When trigonal ordered AlSe0.5S0.5 (P-3m1, trigonal) (in the unit cell of Ga2SeS) is calculated with PBE+D3(BJ) (remark: without LO-TO splitting), the highest-frequency Γ mode without LO–TO splitting is 474 1/cm.

We ran DFT-PBE on a nanosheet of zirconium ditelluride (-0.5% uniaxial strain along the shortest lattice vector) (remark: without LO-TO splitting) and found that its highest-frequency Γ mode without LO–TO splitting is 211 1/cm.

We ran DFT-PBEsol on B4P2AsSb (Pmm2) (+1% uniaxial strain along [001]) (remark: without LO-TO splitting) and found that its highest-frequency Γ mode without LO–TO splitting is 729 1/cm.

We ran DFT (LDA) on zinc-blende Si0.5Ge0.5 ((001) in-plane biaxial strain of +1%, no out-of-plane cell relaxation) (remark: without LO-TO splitting) and found that its highest-frequency Γ mode without LO–TO splitting is 404 1/cm. In experiments on Si0.5Ge0.5 (diamond-type random alloy, Fd-3m), the highest zone-centre phonon is 490 cm⁻¹ (film, 300 K, Raman scattering).

We ran PET-OMAD-S+D3(BJ) (machine-learned potential) on rhombohedral ordered In0.5Al0.5P0.5As0.5 (R3m, rhombohedral) (+1% (0001) biaxial strain) (remark: without LO-TO splitting) and found that its highest-frequency Γ mode without LO–TO splitting is 383 1/cm.

When orthorhombic titanium monosilicide (Cmmm, orthorhombic) ((100) in-plane biaxial strain of +2.4%, no out-of-plane cell relaxation) is calculated with DFT-PBEsol (remark: without LO-TO splitting), the highest-frequency Γ mode without LO–TO splitting is 329 1/cm.

When orthorhombic Ga3 P1 Sb2 (Imm2, orthorhombic) is calculated with DFT (LDA) (remark: without LO-TO splitting), the highest-frequency Γ mode without LO–TO splitting is 357 1/cm.

When a nanosheet of Bi2 Ge1 Te4 is calculated with DFT (LDA) (remark: without LO-TO splitting), the highest-frequency Γ mode without LO–TO splitting is 184 1/cm.

We ran PET-OMAD-S (machine-learned potential) on tetragonal niobium arsenide (I4_1md, tetragonal) (+2% (001) biaxial strain) (remark: without LO-TO splitting) and found that its highest-frequency Γ mode without LO–TO splitting is 258 1/cm. Experimentally, NbAs (I41md) has a highest zone-centre phonon of 268 cm⁻¹ (at room temperature, by Raman spectroscopy, on a single crystal).

When Sn3Si5 (P-43m) (-2.4% uniaxial strain along [111]) is calculated with DFT-PBEsol (remark: without LO-TO splitting), the highest-frequency Γ mode without LO–TO splitting is 441 1/cm.

We ran revPBE on InBN2 (P-4m2) (remark: without LO-TO splitting) and found that its highest-frequency Γ mode without LO–TO splitting is 865 1/cm.

When delta-titanium nitride is calculated with DFT-PBEsol (remark: without LO-TO splitting), the highest-frequency Γ mode without LO–TO splitting is 534 1/cm.

When B1 scandium nitride is calculated with vdW-DF-cx (remark: without LO-TO splitting), the highest-frequency Γ mode without LO–TO splitting is 309 1/cm. As measured, ScN (Fm-3m) has a highest zone-centre phonon of 340.7 cm⁻¹ (film, spectroscopic ellipsometry).

We ran DFT-PBE on tetragonal C1 N1 Zr2 (P4/mmm, tetragonal) (+1.5% (100) biaxial strain) (remark: without LO-TO splitting) and found that its highest-frequency Γ mode without LO–TO splitting is 494 1/cm.

When L12 Pt3Al (in the unit cell of Pt3In) is calculated with CHGNet 0.3.0 (machine-learned potential) (remark: without LO-TO splitting), the highest-frequency Γ mode without LO–TO splitting is 190 1/cm.

When tetragonal Co1 Mo4 Ni2 Pt1 (P4/mmm, tetragonal) is calculated with MACE-MPA-0 (machine-learned potential) (remark: without LO-TO splitting), the highest-frequency Γ mode without LO–TO splitting is 209 1/cm.

When TeMoO6 (P4/mbm) is calculated with SevenNet-0 (machine-learned potential) (remark: without LO-TO splitting), the highest-frequency Γ mode without LO–TO splitting is 864 1/cm.

When tetragonal ordered BaSe0.5S0.5 (P4/mmm, tetragonal) is calculated with rev-vdW-DF2 (remark: without LO-TO splitting), the highest-frequency Γ mode without LO–TO splitting is 149 1/cm.

When L12 Fe3Al (Pm-3m) is calculated with DFT-r2SCAN (remark: without LO-TO splitting), the highest-frequency Γ mode without LO–TO splitting is 368 1/cm.

When tetragonal ordered Sr0.5Ca0.5RuO3 (I-42m, tetragonal) is calculated with SevenNet-l3i5 (machine-learned potential) (remark: without LO-TO splitting), the highest-frequency Γ mode without LO–TO splitting is 561 1/cm.

We ran SevenNet-0 (machine-learned potential) on cubic sodium tantalate (remark: without LO-TO splitting) and found that its highest-frequency Γ mode without LO–TO splitting is 553 1/cm.

When NiCu3 (Fm-3m) is calculated with PET-OMat-S (machine-learned potential) (remark: without LO-TO splitting), the highest-frequency Γ mode without LO–TO splitting is 250 1/cm.

When rhombohedral Fe1 Mn1 O3 (R-3, rhombohedral) is calculated with PET-OMat-S (machine-learned potential) (remark: without LO-TO splitting), the highest-frequency Γ mode without LO–TO splitting is 568 1/cm.

We ran DFT (LDA) on CdCl2-type nickel chloride (R-3m, rhombohedral) (-2% (0001) biaxial strain) (remark: without LO-TO splitting) and found that its highest-frequency Γ mode without LO–TO splitting is 286 1/cm.